Calculated properties

Formula & Symmetry & System & Functional & Remark & Result & observed \\
\hline
Ga₂WN₄ & P4̄2m & - & r2SCAN & - & V/N 13.0 Å3/atom & - \\
Ti₄CO₂ & C2/c & - & r²SCAN+rVV10 & - & V/N 10.9 Å3/atom & - \\
NaOsO₃ & R3̄ & - & HSE06 & - & calculated energy gap 2.28 eV & NaOsO3 (Pnma): band gap = 0.1 eV (extrapolated to 0 K, by optical conductivity) \\
NiB₃ & I4/mmm & - & r2SCAN & - & mass per unit volume 5.20 g/cm3; formation energy with respect to competing phases 308 meV atom⁻¹; cohesive energy 5.62 eV/atom; electronic DOS g(EF) 0.26 per eV per atom & - \\
Sc₃VO₆ & R3̄ & - & r²SCAN+U & the magnetic order is undecided & largest atom-resolved magnetic moment 1.55 μB; magnetization 0.20 T; energy by which FM order is favored over the best competing order 0.0 meV per magnetic atom & - \\
CoPdGe & Pnma & - & PBEsol & - & mass per unit volume 10.14 g/cm3; formation energy with respect to competing phases 48 meV atom⁻¹; electronic DOS g(EF) 0.78 per eV per atom & - \\
AgBi2SbO6 & P21/c & - & r²SCAN+rVV10 & - & ΔEf -1.30 eV/atom & - \\
Chevrel-phase TbMo₆S₈ & - & - & r2SCAN & - & incompressibility 96 GPa & - \\
ZrNb₂O₆ & P2₁/c & - & a learned potential, at 300 K with vibrations, on a structure that the potential relaxed and DFT didn't & - & vibrationally corrected equilibrium volume at 300 K (machine learning interatomic potential) 12.04 Å3/atom & - \\
HoOBr & P4/nmm & - & DD-r²SCANH & 4f levels left out & calculated energy gap 6.67 eV & - \\
Ti₂WO₇ & P2₁/c & spin polarization neglected & r²SCAN+rVV10 & - & ΔEf -2.92 eV/atom & - \\
CuInTe2 & Pmc21 & - & r²SCAN+rVV10 & - & V/N 29.8 Å3/atom & CuInTe2 (I-42d): volume = 29.33 Å³/atom (diffraction) \\
Sc₄PtGa₃ & Amm2 & - & r2SCAN & - & shear modulus G 49 GPa; Young's modulus (Y) 124 GPa & - \\
CaMnAl₂O₆ & Cmcm & - & r²SCAN+U & - & largest atom-resolved magnetic moment 2.64 μB; magnetization 0.00 T; energy by which FM order is favored over the best competing order -2 meV per magnetic atom & - \\
Zn₃TeSe₂ (116) & I4̄m2 & - & r²SCAN+rVV10 & - & E_surf 0.48 J/m^2 & - \\
Cr₂GeO₅ & P1̄ & - & r²SCAN+U+rVV10 & - & ΔEf -2.21 eV/atom & - \\
Nb2VSe9 & P-1 & - & r²SCAN+rVV10 & the magnetic order is undecided & net spin moment 0.00 μ_B/atom & - \\
HfMo₃O₆ & P2₁/c & - & r2SCAN & - & V/N 12.1 Å3/atom & - \\
CdAl₂SnAs₄ & I4̄2m & - & r²SCAN+rVV10 & - & incompressibility 67 GPa & - \\
LaMoN₃ & Pna2₁ & - & r2SCAN & - & calculated energy gap 1.15 eV & - \\
In₂S (0001) & P6₃/mmc & - & r²SCAN+rVV10 & - & E_surf 0.27 J/m^2 & - \\
Fe₂Ti₂O₇ & Cc & - & r²SCAN+U & - & V/N 10.3 Å3/atom & - \\
Ga2RuOS2 & Pbcm & - & r²SCAN+rVV10 & - & mass per unit volume 5.82 g/cm3; formation energy with respect to competing phases 99 meV atom⁻¹; cohesive energy 4.62 eV/atom & - \\
Sr₂Hf₂S₇ & C2/m & - & r²SCAN+rVV10 & - & net spin moment 0.00 μ_B/atom & - \\
Ni2Rh2O5 & P-3 & - & r²SCAN+U & - & ΔEf -1.02 eV/atom & - \\
Fe₄Rh₃Pd (301) & P4/mmm & - & r2SCAN & - & E_surf 2.05 J/m^2 & - \\
Mg₆CoRu₃ & R32 & double counting: fixed, bands: pbesol, kelvin: 600 & PBEsol+DMFT at 600 K with a fixed double counting & - & magnetic-ion share of the DMFT DOS at the gap edge where that share is smaller (0 if gapless or if a wide band sets the gap) 0.00 % & - \\
Hf₂SiN₄ & C2/m & - & r2SCAN & - & V/N 11.6 Å3/atom & - \\
BaBiSbSe₂ & Pm & - & r2SCAN & - & ΔEf -1.08 eV/atom & - \\
SrTi₃O₄ & Cmcm & - & r²SCAN+U & - & calculated energy gap 0.08 eV & - \\
ScAl₄Bi₄ & Pm & spin polarization neglected & r²SCAN+rVV10 & - & V/N 25.6 Å3/atom & - \\
CaAl2TaS6 & P-1 & - & PET-OMat, harmonic, on a structure that the potential relaxed and DFT didn't & - & lowest zone-center optical phonon frequency (MLIP, imaginary shown as negative) 2 1/cm; MLIP highest zone-center phonon frequency without the non-analytical correction 524 1/cm; lowest phonon frequency at cell-doubling wavevectors from a machine-learning potential (negative if imaginary) 2 1/cm; MLIP minimum phonon frequency ω_min (negative if imaginary, otherwise 0) 0 1/cm; phonon ω_max (MLIP) 526 1/cm; average phonon frequency from a machine-learning interatomic potential 240 1/cm & - \\